Calculated properties

At the r²SCAN level, WMn3O6 (R-3, no. 148) (remark: not the ground state) shows a largest spin moment on one atom of 4.266 μB. When WMn3O6 (Ni3TeO6-type, R3) is measured, the ordered moment is 4.4 μB (for Mn, 5 K, neutron powder diffraction).

At the r²SCAN+rVV10 level, double perovskite WMnCa2O6 (remark: not the ground state) shows a largest spin moment on one atom of 4.283 μB. In experiments on WMnCa2O6 (P21/c), the ordered moment is 4.91 μB (for Mn, 1.9 K, neutron powder diffraction).

According to r²SCAN, As substituting for S in Ba2SH2 (P-3m1) (1 in 6) (remark: doubtful: two programs disagree under PBEsol) has a largest spin moment on one atom of 0.344 μB.

According to r²SCAN+rVV10, SrCrF5 (C2/c) has a largest spin moment on one atom of 2.514 μB.

According to HSE12s, neutral Cu on the Fe site (Cu_Fe) in quadruple perovskite Cu3Fe4LaO12 (40-atom simulation cell) (remark: doubtful) has a largest spin moment on one atom of 4.217 μB.

At the GGA-PBEsol level, the MnGe4Se5(110) surface (I4, no. 79) (slab thickness = 12.3 Å) shows a largest spin moment on one atom of 4.084 μB.

At the HSE06 level, monoclinic lanthanum cobalt manganite shows a largest spin moment on one atom of 2.842 μB.

At the HSE06 level, a (110) slab of TiNaCs2Cl6 (thickness ~11 Å, I replacing the outermost Cl atoms) shows a largest spin moment on one atom of 0.890 μB.

At the r²SCAN level, V substituting for Mn in B2 MnPd (Pm-3m) (1 in 16) (remark: not the ground state) shows a largest spin moment on one atom of 4.270 μB.

At the WC level, the CoMgO3(10-11) surface (R-3, no. 148) (slab thickness = 8.1 Å) shows a largest spin moment on one atom of 1.986 μB.

According to LDA, scandium chromite (ScCrO3) (Pnma, no. 62) (remark: not the ground state) has a largest spin moment on one atom of 2.898 μB. In the lab, it shows an ordered moment of 2.7 μB (for Cr, at 1.5 K, by neutron diffraction, on a powder).

According to r²SCAN+rVV10, MnCs2Br6 (Fm-3m, no. 225) has a largest spin moment on one atom of 3.273 μB.